Calculated properties

Experimentally, BaLa2Ti3O10 (C222) has a band gap of 3.33 eV (powder, diffuse reflectance). DFT-HSE06 gives BaLa2Ti3O10 (Cmcm, orthorhombic) a calculated band gap E_g of 3.61 eV.

r2SCAN+rVV10 gives C12H14CoN4O6 (P-1, triclinic) a V_zz(Co) of -19.6 ×10²¹ V/m², a cobalt electric field gradient (EFG) asymmetry parameter of 0.26, a modulus of the cobalt nuclear quadrupole coupling e²Qq/h of 199 MHz and a highest Co NQR frequency of 42.4 MHz.

DFT-r2SCAN gives BaAu4Sn4 (C2/m, monoclinic) an interband ε_2 at 0.5 eV of 67, an interband ε_2 at 0.75 eV of 59, an interband ε_2 at 1 eV of 46, an interband ε_2 at 1.25 eV of 32, an interband ε_2 at 1.5 eV of 24 and an interband ε_2 at 2 eV of 17.

DFT-r2SCAN gives CaAuSn (Imm2, orthorhombic) a bulk modulus K of 63 GPa.

DFT-r2SCAN gives Ba3Ni2Zn4 (C2/m) an average Ba Bader charge of 1.09 e, an average Ni Bader charge of -0.72 e and an average Zn Bader charge of -0.46 e.

DFT-r2SCAN predicts that ordered In0.1875Ga0.75Al0.0625 (P4/mmm, tetragonal) has an average volume of indium atoms by Bader partitioning of 22.9 Å³, an average volume of gallium atoms by Bader partitioning of 19.4 Å³ and an average volume of aluminum atoms by Bader partitioning of 13.6 Å³.

DFT-r2SCAN predicts that Fe2NiP (I-4) (remark: metallic, and in good metals electrons carry most of the heat) has a Pugh's ratio B/G of 2.49, a longitudinal sound velocity v_L of 6.07 km s⁻¹, a speed of sound (transverse waves) of 3.11 km s⁻¹, an average sound speed v_avg of 3.48 km s⁻¹, a Debye temperature of 464 K and a lower limit of lattice thermal conductivity of 1.4 W/(m·K).

DFT-r2SCAN gives spinel NiRh2S4 a Pugh's ratio B/G of 2.47, a longitudinal sound velocity v_L of 5.32 km s⁻¹, a speed of sound (transverse waves) of 2.73 km s⁻¹, an average sound speed v_avg of 3.05 km s⁻¹, a Debye temperature of 359 K and a lower limit of lattice thermal conductivity of 0.94 W/(m·K).

DFT-r2SCAN gives Li2PaUO6 (R-3, rhombohedral) a formation energy relative to the convex hull of 22 meV/atom, an energy of cohesion of 6.48 eV/atom, a ρ_calc of 7.40 g/cm^3 and a formation energy with SOC of -3.306 eV/atom.

r2SCAN+rVV10 gives K2CaEuSb2 (P-4m2, tetragonal) a net magnetic moment μ of 0.00 μB/atom.

DFT-r2SCAN predicts that Au2AgSb (Pmmm, orthorhombic) (remark: metallic, and in good metals electrons carry most of the heat) has a Pugh's ratio B/G of 4.06, a longitudinal sound velocity v_L of 3.21 km s⁻¹, a speed of sound (transverse waves) of 1.38 km s⁻¹, an average sound speed v_avg of 1.56 km s⁻¹, a Debye temperature of 170 K and a lower limit of lattice thermal conductivity of 0.44 W/(m·K).

r2SCAN+U gives CuNi2Fe3(PO4)6 (R3, rhombohedral) an E_f of -1.94 eV/atom.